Si3C (R3m)
functional: r²SCAN
atomic volume: 14.7 Å³ per atom

Ru2Al3 (I4/mmm)
functional: GGA-PBE
unit-cell parameter a: 3.099 angstrom
c-axis lattice parameter: 14.37 angstrom
mass per unit volume: 6.810 g/cc
⟨dNN⟩: 2.559 angstrom

SnGeSeS3 (P1), -1% uniaxial strain along [001]
functional: GGA-PBEsol
electron effective mass: 0.29 m_0

Cd2HgZn3Te6 (P3m1), P3m1-ordered, unlike-pair fraction 30%
functional: GGA-PBEsol
energy relative to the P3m1 ordering with 20% unlike pairs: 0.192 meV atom⁻¹

MgNiZn (Imma), uniaxial [100] strain of -1.5%
functional: GGA-PBEsol
distance from zinc to the furthest atom in its first coordination sphere: 2.444 angstrom
mean transverse normal strain: 0.391 %

Cs3LiCrO4 (C2/c)
functional: PBE+U
unit-cell parameter a: 11.18 angstrom
b: 10.74 angstrom
c-axis lattice parameter: 6.457 angstrom
β (conventional cell): 106.0 degrees

PtCuSn2 (P-3m1), (0001) in-plane biaxial strain of -0.8%
functional: GGA-PBEsol
unit-cell parameter a: 4.095 angstrom
c-axis lattice parameter: 5.249 angstrom
mass per unit volume: 10.80 g/cc
⟨dNN⟩: 2.660 angstrom
min. Cu–1NN distance: 2.625 angstrom
distance from copper to the furthest atom in its first coordination sphere: 2.696 angstrom

double perovskite barium magnesium tungstate (Fm-3m), -4.5% uniaxial deformation along [001], cell otherwise fixed
functional: GGA-PBE
static dielectric constant: 20.9
lab value: unstrained Ba2MgWO6 (perovskite, Fm-3m): static permittivity 20 (ceramic, microwave frequency)

ordered Cd0.4Zn0.6Se0.6Te0.4 (R3m)
functional: Stillinger-Weber (force field)
bulk modulus K: 60 GPa

Zn2SnSe2Te (P3m1), 1.5 GPa
functional: GGA-PBEsol
remark: doubtful: it relaxed to a cell whose proportions differ from the given one's by over 8%
computed bandgap energy: 0.00 eV

RuO4 (C2/c), +1.5% biaxial strain in the (100) plane
functional: LDA
atomic volume: 13.2 Å³ per atom

CaCd2Sb2 (P-3m1)
functional: PBEsol0
remark: doubtful: the step to a band edge, which was taken from another method's bands, may not hold here
computed minimum vertical band gap: 1.236 eV

MoSn2S2Se4 (P-3m1), 1.5 GPa
functional: rSCAN
N(E) within ~0.2 eV of EF: 0.193 states/eV per atom

B1 potassium fluoride
functional: LDA
computed bandgap energy: 5.91 eV
lab value: band gap 10.8 eV (rock salt, mostly low-temperature values)

ordered NbAs0.25P0.75 (C2), uniaxial [010] strain of +2.4%
functional: GGA-PBE
remark: doubtful
N(E) within ~0.2 eV of EF: 0.151 states/eV per atom

zincblende zinc monosulfide (F-43m), uniaxial [111] strain of -0.75%
functional: MS2
computed bandgap energy: 2.47 eV
lab value: unstrained ZnS (β, F-43m): band gap 3.54 eV (300 K)

CdAl2GeO6 (R3), +2.25% shear strain between [1-100] and [11-20]
functional: HSE06@PBE
computed minimum vertical band gap: 4.244 eV

MgZn2O3 (R3), 10 GPa
functional: HSE06@PBE
computed minimum vertical band gap: 3.535 eV
lab value: MgZn2O3 (alloy, P63mc): band gap 3.99 eV (film, optical transmission)

Tb3Ni6Ga2 (Im-3m)
functional: GGA-PBE
atomic volume: 16.0 Å³ per atom

VSi3C4 (P3m1)
functional: revPBE
remark: doubtful: it includes the strain energy of another functional's geometry
formation enthalpy: -0.15 eV/atom

thallium bismuth disulfide (TlBiS2) (R-3m), uniaxial [11-20] strain of -3.6%
functional: r²SCAN
lowest optical phonon frequency at Γ (imaginary shown as negative): 38.77 cm⁻¹

TiGeSi (F222), (001) in-plane biaxial strain of +0.5%
functional: GGA-PBEsol
atomic volume: 14.8 Å³ per atom

Ca3Ag3AsP2 (P-62m), P-62m-ordered, unlike-pair fraction 44%
functional: GGA-PBEsol
energy relative to the P-62m ordering with 67% unlike pairs: 4.777 meV atom⁻¹

ZrIr3Si3Ge (Pm)
functional: PET-MAD-S 1.6 (machine-learned potential)
isotropic shear modulus μ (Hill approximation): 72.97 GPa
polycrystalline Young's modulus (Hill): 189.7 GPa
Poisson's ratio (Hill): 0.300
polycrystalline longitudinal sound velocity: 4.843 km/s
speed of sound (shear waves, polycrystal): 2.591 km/s
Debye temperature from elastic constants: 343.7 K